With N12, we obtain for the Co-Pt-Ga compound CoPtGa$_8$ in Cmmm a density of states within about 0.2 eV of the Fermi level of 0.492 states/eV per atom.

With r²SCAN, we obtain for KAgPtF6 in P312 (-2% biaxial strain in the (0001) plane) a lattice constant a of 5.889 Å, a lattice constant c of 5.235 Å, a density of 4.816 g/cm³, a mean distance to the nearest neighbour of 2.083 Å, a shortest distance from K to its first shell of neighbours of 2.644 Å and a longest distance from K to its first shell of neighbours of 2.644 Å.

With PBEsol, we obtain for Ag$_3$TeSe$_4$ in Pm$\bar{3}$m (ordered C2/m structure with 50% unlike-atom pairs) a density of states within about 0.4 eV of the Fermi level of 0.430 states/eV per atom and an energy relative to the C2/m order with 42% unlike pairs of -7.964 meV/atom.

Calculations on YScNb3C4 in Cm (+2.4% biaxial strain in the (001) plane) with PBEsol yield a density of states within about 0.2 eV of the Fermi level of 0.383 states/eV per atom, an energy relative to the unstrained cell of 20.49 meV/atom and a mean in-plane stress, positive in tension of 9.868 GPa.

With MACE-MPA-0 (machine-learned potential), we obtain for AgSn$_2$Sb$_3$ (silver tin antimonide) in Cm a shear modulus (Hill average) of 6.49 GPa, a Young's modulus (Hill average) of 18.36 GPa, a Poisson's ratio (Hill average) of 0.415, a longitudinal speed of sound in a polycrystal of 2.803 km/s, a transverse speed of sound in a polycrystal of 1.071 km/s and an elastic Debye temperature of 110.8 K.

With PBEsol, we obtain for NiAs-type magnesium telluride in P6$_3$/mmc (+2% [11$\bar{2}$0] uniaxial strain) a volume of 26.0 Å³/atom. In experiments on unstrained MgTe (P63mc), the volume is 32.42 Å³/atom (diffraction).

Calculations on the Ta-W-Mn compound Ta$_5$WMn$_4$ in P4/mmm with r²SCAN+rVV10 yield a density of states within about 0.2 eV of the Fermi level of 0.460 states/eV per atom.

Calculations on the Hf-Ta-Ti-Cr compound Hf$_2$TaTiCr$_8$ in P$\bar{4}$m2 with PBEsol yield an elastic constant C33 of 320.1 GPa, an elastic constant C44 of 90.22 GPa, a Poisson's ratio (Hill average) of 0.332, a longitudinal speed of sound in a polycrystal of 5.745 km/s, a transverse speed of sound in a polycrystal of 2.881 km/s and an elastic Debye temperature of 401.5 K.

Calculations on C$_{14}$H$_8$Te$_2$ in P2$_1$/c with HSE06+D3(BJ) yield a volume of 12.6 Å³/atom.

With WC, we obtain for ordered PbS$_{0.5}$Te$_{0.5}$ in Cmmm (remark: doubtful: it includes the strain energy of another functional's geometry) an energy relative to the I41/amd order of -27.80 meV/atom.

Calculations on KNaPH in P3m1 with AM05 (remark: without LO-TO splitting) yield a highest zone-center phonon frequency of 2105 cm-1.

With r²SCAN, we obtain for Mo4CoNi3Si4 in Pm (on the lattice of Ti4CoNi3Si4) a mean distance to the nearest neighbour of 2.373 Å and a mean distance from the Mo site to its 11 nearest neighbours of 2.720 Å.

With PBEsol, we obtain for ZrNiGe$_4$ (zirconium nickel germanide) in P4/mmm ((001) plane strained biaxially by -2%) a volume of 17.0 Å³/atom.

With PBE0, we obtain for CdSe (cadmium selenide) in P4$_2$/mnm ((100) plane strained biaxially by +4.5%) a calculated smallest direct gap of 1.858 eV. As measured, unstrained CdSe (hexagonal, P63mc) has a band gap of 1.74 eV.

With PET-OMAD-S (machine-learned potential), we obtain for Pb$_3$ZrTiSnO$_9$ in Cm ((010) plane strained biaxially by -1%) a volume of 13.4 Å³/atom.

With DD-r²SCANH, we obtain for Cd$_2$SiTe$_4$ in I$\bar{4}$2m a calculated band gap of 2.42 eV.

Calculations on Pd$_2$Ni$_3$GeSi$_3$ in Amm2 (applied [010]–[100] shear of +2.4%) with PBEsol yield an energy relative to the unstrained cell of 1.413 meV/atom and a shear stress of 1.422 GPa.

Calculations on Mg2AsBiO6 in R3 with mBJ yield a hole mass (harmonic mean over directions) of 2.689 m_e.

Calculations on the Ru-Ni-Co compound Ru$_3$Ni$_2$Co$_2$ in R$\bar{3}$m (keeping the Ru$_3$Rh$_2$Co$_2$ lattice) with PBEsol yield a density of states within about 0.2 eV of the Fermi level of 1.346 states/eV per atom, a spin polarisation near the Fermi level of -46.57 % and a largest spin moment on one atom of 1.693 μB.

Calculations on Ti5Co6Cu in Immm (+1.5% uniaxial strain along [001]) with EAM (force field) (remark: doubtful: it relaxed to a cell whose proportions differ from the given one's by over 8%) yield an energy relative to the unstrained cell of 0.506 meV/atom and a uniaxial stress, positive in tension of 0.766 GPa.

With r²SCAN+D3(BJ), we obtain for C$_4$H$_8$N$_2$O$_2$Se in P$\bar{1}$ (remark: doubtful) a hole mass (harmonic mean over directions) of 3.661 m_e.

With rVV10, we obtain for TaNiTe$_5$ (tantalum nickel telluride) in Cmcm a formation energy of -0.21 eV/atom.

Calculations on WMoSe4 in P-6m2 (P-6m2 order with 50% unlike pairs) with SevenNet-0+D3(BJ) (machine-learned potential) yield an energy relative to the P-6m2 order with 0% unlike pairs of 1.260 meV/atom.

With PBEsol, we obtain for magnesium metasilicate post-perovskite a median energy of the optical transitions of 12.83 eV.